Computed values

crystal	symmetry	system	functional	remark	result	observed
NbSiAs	P4/nmm, no. 129	-2% equibiaxial strain in (001)	DFT-PBEsol	-	out-of-plane (c-axis) ρλ product 76.42 10⁻¹⁶ Ω m²; E$_{strained}$ − E$_{unstrained}$ 15.07 meV per atom; mean in-plane stress (negative in compression) -7.936 GPa	-
hexagonal molybdenum phosphide	-	uniaxial strain ε = -1.5% along [11-20]	PET-OMAD-S (machine-learned potential)	without LO-TO splitting	highest phonon wavenumber at q = 0 (without LO–TO splitting) 403 1/cm	unstrained MoP (P-6m2): highest zone-centre phonon = 409 cm⁻¹ (single crystal, Raman at room temperature)
RuTi$_2$C	P6$_3$/mmc, no. 194	-	DFT-PBEsol	-	lowest zone-center optical phonon frequency (negative if imaginary) 52.70 1/cm	-
MgGeO3	R-3c	-	DFT-PBEsol	-	formation energy per atom -2.06 eV/atom	MgGeO3 (phase not stated): formation enthalpy = -1208.3 kJ/mol (298 K)